MS2 run on tetragonal CsAuCl₃ perovskite in I4/mmm finished: unit-cell edge length a = 7.474 angstrom, c lattice constant = 11.012 angstrom; vs measured: a = 7.49, c = 10.87 Å (tetragonal perovskite superlattice)
RPBE run on cubic RbBH₄ in F4̄3m finished: bulk modulus = 9 GPa; vs measured: RbBH4 (Fm-3m): bulk modulus 14.5 GPa
r2SCAN0 run on B1 SrSe finished: static relative permittivity = 9.8; vs measured: static permittivity 8.5
DFT (PBEsol) run on AsI3 in R-3 (remark: it relaxed far from the starting structure) finished: calculated lowest direct bandgap = 2.04 eV
DFT (PBEsol) run on C14 TiCr2 in P63/mmc finished: net spin moment = 0.00 μ_B/atom
r2SCAN+rVV10 run on CoB in Pnma finished: net spin moment = 0.00 μ_B/atom
PET-MAD, Reuss's bound at 300 K, on a structure that the potential relaxed and DFT didn't run on wurtzite BeO finished: bulk modulus = 203 GPa; vs measured: bulk modulus 224 GPa (wurtzite)
revPBE+D3 run on IrSe₂ in Pnma finished: atomic volume = 19.2 Å³ per atom; vs measured: volume 19.35 Å³/atom (diffraction)
LC-ωPBE run on wurtzite-stannite Li₂CdGeS₄, r2SCAN-optimized structure finished: calculated lowest direct bandgap = 8.48 eV; vs measured: band gap 3.15 eV
SCAN run on CdI2-type PdTe₂ finished: atomic volume = 23.9 Å³ per atom; vs measured: volume 23.90 Å³/atom (113 K, diffraction)
revPBE+D3 run on Rh₂TiSn in I4/mmm finished: atomic volume = 15.1 Å³ per atom
revPBE run on BaNiF4 in Cmc21 finished: unit-cell edge length a = 4.237 angstrom, b lattice parameter = 15.151 angstrom, c lattice constant = 5.946 angstrom; vs measured: a = 4.14 Å (on the paper's own axes)
BEEF-vdW run on ScSI in Pmmn finished: unit-cell edge length a = 3.954 angstrom, b lattice parameter = 5.103 angstrom, c lattice constant = 9.601 angstrom
r2SCAN+D4, with HSE06's ε∞ run on Y₃Fe₅O₁₂ in Ia3̄d finished: static relative permittivity = 17.1; vs measured: static permittivity 16 (garnet, microwave substrate)
PBE0 run on Gd(NO₃)(OH)₂ in P2₁ finished: m_spin(Gd) = 6.90 μB
PBE+D3 run on Ca₂MgSi₂O₇ in P4̄2₁m finished: aggregate shear modulus = 37.5 GPa, isotropic modulus of elasticity E = 99.0 GPa, isotropic Poisson ratio ν = 0.320, elastic tensor component C11 = 149 GPa, elastic tensor component C12 = 84.4 GPa, elastic tensor component C13 = 51.4 GPa; vs measured: C11 175 GPa (295 K, piezoelectric resonance), C13 66 GPa (295 K, piezoelectric resonance)
optB86b-vdW run on rock salt CaTe finished: bulk modulus = 40 GPa; vs measured: bulk modulus 41.8 GPa (high-pressure X-ray diffraction)
vdW-DF-cx run on alpha-Ti in P6₃/mmc finished: atomic volume = 16.8 Å³ per atom; vs measured: volume 17.66 Å³/atom (diffraction)
BLYP run on Cs₂SnP₂Se₆ in P2₁/c finished: atomic volume = 41.1 Å³ per atom; vs measured: volume 32.97 Å³/atom (293 K, diffraction)
r2SCAN0 run on marokite (CaMn₂O₄) finished: calculated bandgap energy = 4.87 eV
G0W0@r2SCAN, plus r2SCAN's shift by spin-orbit coupling run on Ag₅IO₆ in R3̄c, r2SCAN-optimized structure finished: calculated lowest direct bandgap = 1.14 eV; vs measured: band gap 1.4 eV (optical)
HSEsol run on scheelite-type CaWO₄ finished: Debye temperature T_D = 339 K; vs measured: Debye temperature 349.1 K (tetragonal, 293 K, from elastic constants, Hill average of measured adiabatic single-crystal elastic constants)
r2SCAN+D3 run on LuCd₄O(BO₃)₃ in Cm finished: calculated bandgap energy = 2.68 eV
DFT (PBEsol) run on HgIn₂S₄ thiospinel finished: atomic volume = 23.0 Å³ per atom; vs measured: volume 22.57 Å³/atom (diffraction)